Calculated properties

At the PBE level, monoclinic HfTa2Mo3C6 (hafnium tantalum molybdenum carbide) (space group Pm, monoclinic) shows a volume of 11.0 Å³/atom. At the r2SCAN level, the marcasite-type osmium diphosphide(0 1 0) surface (film thickness 14.7 Å) shows a mean distance to the nearest neighbour of 2.256 Å, a distance between the film's outermost nuclei of 13.40 Å and a shortest distance between two atoms of 2.211 Å. At the PBE level, orthorhombic VW2Si6 (vanadium tungsten silicide) (space group Immm, orthorhombic) shows a density of states within about 0.2 eV of the Fermi level of 0.295 states/eV per atom. At the r2SCAN level, substitutional Re on the W site in C15 HfW2 (sublattice concentration 1/16) shows a substitution energy of -0.64 eV. According to PBEsol, the (11-20) surface of TiNbRu4Al2 (space group R-3m) (8.6 Å film) has a surface energy of 2.71 J/m2. At the WC level, hexagonal intermetallic AuAg3 (space group P-6m2, hexagonal) shows a density of states within about 0.4 eV of the Fermi level of 0.272 states/eV per atom. At the PBE+D3(BJ) level, a 2D form of trigonal Hf3SeS5 (space group P31m, trigonal) (2-layer-thick film) shows a cleavage energy of 0.41 J/m2. At the PBEsol level, a neutral missing P atom (site 2 of 5) in monoclinic GaAl4P5 (gallium aluminum phosphide) (space group Cm, monoclinic) (30-atom supercell) shows a net spin moment of the cell of 0.987 μB and a largest spin moment on one atom of 0.146 μB. According to PBE, a (10-10) surface slab of intermetallic NiCdSn2 (around 7 Å in thickness, indices relative to the ordered structure's axes, outermost Sn exchanged for Pb) has a density of states within about 0.2 eV of the Fermi level of 0.741 states/eV per atom. At the PBE level, substitutional Al on the Sn site in monoclinic Sr2HfSnO6 (strontium hafnium tin oxide) (space group C2/m, monoclinic) (sublattice concentration 1/4) (remark: doubtful: it includes the strain energy of another functional's geometry) shows a substitution energy of -1.70 eV. At the SevenNet-l3i5 (machine-learned potential) level, the (100) surface of PtPdGeSi (space group Pmn21) (7.2 Å film) shows a surface energy of 1.04 J/m2. At the MACE-MPA-0 (machine-learned potential) level, orthorhombic In4GaSb5 (indium gallium antimonide) (space group Imm2, orthorhombic) (remark: without LO-TO splitting) shows a highest zone-center phonon of 192 cm-1. Measurements on NiGe (Pnma) find a volume of 13.40 Å³/atom (diffraction). At the r²SCAN+rVV10 level, orthorhombic nickel germanide shows a volume of 13.1 Å³/atom. As measured, Ni2In3 (P-3m1) has a volume of 17.65 Å³/atom (diffraction). At the PET-OMat-S (machine-learned potential) level, trigonal intermetallic Ni2In3 (space group P-3m1, trigonal) shows a volume of 18.2 Å³/atom. At the PBEsol level, substitutional Ca on the Sc site in trigonal ScAgP2S6 (space group P-31c, trigonal) (sublattice concentration 1/4) shows a largest spin moment on one atom of 0.148 μB. At the PBE+D3(BJ) level, a neutral missing Al atom (site 3 of 3) in trigonal GaAl3N4 (gallium aluminum nitride) (space group P3m1, trigonal) (32-atom supercell) (remark: doubtful: the moment doesn't fit the electron count, so bands are partly filled on this k-mesh) shows a net spin moment of the cell of 1.438 μB and a largest spin moment on one atom of 0.306 μB. At the r2SCAN level, Zr substituting for Nb in Nb (space group Im-3m) (1 in 32) (remark: doubtful) shows a density of states within about 0.4 eV of the Fermi level of 1.359 states/eV per atom. According to HSE06+D3(BJ), InGaS2 (space group P63mc) has a computed band gap of 2.01 eV. At the SevenNet-0 (machine-learned potential) level, monoclinic HfZrSiGeO8 (space group P2, monoclinic) shows a formation energy of -2.65 eV/atom. At the BLYP level, a neutral missing Hf atom (6-fold site) in orthorhombic Zr3Hf3N8 (zirconium hafnium nitride) (space group Imm2, orthorhombic) (28-atom supercell) (remark: doubtful) shows a net spin moment of the cell of 1.934 μB. At the PBE0@PBE level, a sheet of Sn2SeSO8 (remark: doubtful) shows an electron affinity of 3.21 eV. According to PET-OMAD-S+D3(BJ) (machine-learned potential), a sheet of InSbSe3 (space group R3m) (2 layers) has a cleavage energy of 0.69 J/m2. When SnO2 (P42/mnm) is measured, the electron affinity is 4.8 eV. At the LAK level, the columbite-type stannic oxide(1 0 0) surface (film thickness 9.5 Å) shows an electron affinity of 6.57 eV. According to PBE, monoclinic Mg2GeSiN4 (space group Pc, monoclinic) has a hole mass (harmonic mean over directions) of 1.579 m_e. According to PBEsol, a (110) surface slab of NaI (sodium iodide) (~11 Å thick, outermost Na replaced by Li) has an ionization potential of 5.93 eV. According to LDA, the (110) surface of BeZnO2 (space group I-42d) (4.6 Å film) (remark: doubtful: it includes the strain energy of another functional's geometry) has a surface energy of 1.82 J/m2. At the r²SCAN+rVV10 level, a neutral Mo-on-Se antisite (site 3 of 3) in Mo4SSe3Te4 (space group P3m1) (48-atom cell) shows a computed gap between filled and empty levels of 0.000 eV. At the PBE level, orthorhombic RbAlHf2S5O (space group Amm2, orthorhombic) (remark: doubtful) shows an electron effective mass of 0.70 m_e. According to PET-OMat-S (machine-learned potential), La2AuZn (space group P4/mmm) has a lowest optical phonon at the zone centre (negative if imaginary) of 57.61 cm⁻¹. At the PET-OMat-S (machine-learned potential) level, the (10-10) surface of Zr2TaC3 (space group P-3m1) (11.2 Å film) shows a surface energy of 3.05 J/m2. According to MACE-MPA-0 (machine-learned potential), substitutional In on the Si site (8-fold site) in orthorhombic CsEuSi4 (cesium europium silicide) (space group Pmmm, orthorhombic) (sublattice concentration 1/16) has a substitution energy of 0.23 eV. At the PBEsol level, a neutral Cu-on-Ru antisite in rhombohedral intermetallic RuCuAl4 (space group R-3m, rhombohedral) (24-atom supercell) shows a density of states within about 0.4 eV of the Fermi level of 0.401 states/eV per atom.